Task: estimate the r²SCAN result for hexagonal Al₅C₃N [P6₃mc, hexagonal] (+0.5% [11-20] uniaxial strain).
Answer: theoretical direct band gap 1.921 eV

Q: What does DD-r²SCANH give for alpha-cristobalite SiO2 [P41212] (+1% biaxial strain in the (110) plane)?
A: The theoretical direct band gap is 10.48 eV.
In the lab, unstrained SiO2 (P42/mnm) shows an optical gap of 8.75 eV (single crystal, 290 K, optical absorption threshold).

Task: estimate the HSE06 result for rhombohedral Bi₂HfO₆Sr [R3, rhombohedral].
Answer: theoretical direct band gap 4.375 eV

Task: estimate the LDA result for Zr2PbGeS6Se2 [Cm] (at 4.5 GPa).
Answer: theoretical direct band gap 0.549 eV

Task: estimate the HSE06 result for tetragonal O₄SiZr [I-4m2, tetragonal].
Answer: theoretical direct band gap 4.937 eV

Task: estimate the PBE0 result for orthorhombic Cl₂LiO₄Sb₃ [Amm2, orthorhombic] ((100) plane strained biaxially by +2%).
Answer: theoretical direct band gap 4.138 eV, strain energy per atom 5.062 meV per atom and mean in-plane normal stress in the tension-positive convention 2.311 GPa

Task: estimate the DSH result for monoclinic InSe [C2/m, monoclinic] ((100) plane strained biaxially by +1.5%).
Answer: theoretical direct band gap 2.318 eV
Measurements on unstrained InSe (rhombohedral, R3m) find a smallest direct gap of 1.35 eV.

Task: estimate the PBEsol+D3(BJ) result for Sr2GeSe4 [Ama2].
Answer: theoretical direct band gap 1.558 eV
As measured, it has a band gap of 2.0 eV (optical).

Task: estimate the HSE06 result for monoclinic CdO₂S₂Zn₃ [C2, monoclinic] ((001) plane strained biaxially by +2%).
Answer: theoretical direct band gap 2.062 eV, strain energy per atom 4.689 meV per atom and mean in-plane normal stress in the tension-positive convention 2.260 GPa

Q: What does PBEsol give for cubic F₆KRb₂Rh [Fm-3m, cubic]?
A: The theoretical direct band gap is 2.133 eV.

Task: estimate the LDA+U result for rhombohedral In₂Se₄Zn [R3m, rhombohedral].
Answer: theoretical direct band gap 0.190 eV
In experiments on In2Se4Zn (phase not stated), the smallest direct gap is 2.0 eV.

Task: estimate the HSE06 result for MgSnAsP [I212121].
Answer: theoretical direct band gap 1.672 eV

Q: What does HSE06 give for MgZn3Se4 [P3m1]?
A: The theoretical direct band gap is 2.590 eV.

Task: estimate the GLLB-SC result for tetragonal AgGaTe₂ [I-42d, tetragonal] (+3% biaxial strain in (110), no Poisson relaxation).
Answer: theoretical direct band gap 0.648 eV
As measured, unstrained AgGaTe2 (I-42d) has a band gap of 1.36 eV.

Q: What does r²SCAN give for La2CuAsS5 [Ima2] (on the lattice of La2CuSbS5)?
A: The theoretical direct band gap is 1.681 eV.

Q: What does HSE06+D3 give for monoclinic CaClI [C2/m, monoclinic] (under an applied pressure of 0.5 GPa)?
A: The theoretical direct band gap is 5.325 eV.

Task: estimate the r²SCAN result for MgCdSSe [Pmm2] (+1.6% biaxial strain in the (010) plane).
Answer: theoretical direct band gap 2.169 eV

Q: What does LDA (VWN) give for rhombohedral AlAsCdS [R3m, rhombohedral]?
A: The theoretical direct band gap is 1.023 eV.

Task: estimate the RS-DDH result for trirutile-type MgO₆Ta₂ ((001) plane strained biaxially by -3%).
Answer: theoretical direct band gap 5.246 eV
In experiments on unstrained MgO6Ta2 (P42/mnm), the band gap is 4.28 eV (absorption edge in optical transmission).

Task: estimate the HSE06 result for monoclinic Be₂Se₃Zn [Cc, monoclinic] ((001) plane strained biaxially by +1.2%).
Answer: theoretical direct band gap 3.838 eV

Task: estimate the HSE06 result for In4AlP4Sb [R3m] (on the lattice of In4AlAs4Sb).
Answer: theoretical direct band gap 0.485 eV

Q: What does HSE06 give for orthorhombic Ga₂InN₃ [Imm2, orthorhombic] (under an applied pressure of 5 GPa)?
A: The theoretical direct band gap is 2.046 eV.

Q: What does r²SCAN give for trigonal CLa₂N₂O₂ [P-3m1, trigonal] (with the lattice vectors of Y₂CN₂O₂)?
A: The theoretical direct band gap is 4.603 eV.

Task: estimate the HSE06 result for monoclinic Al₂Au₂Se₃Te [C2, monoclinic] (under an applied pressure of 2 GPa).
Answer: theoretical direct band gap 2.096 eV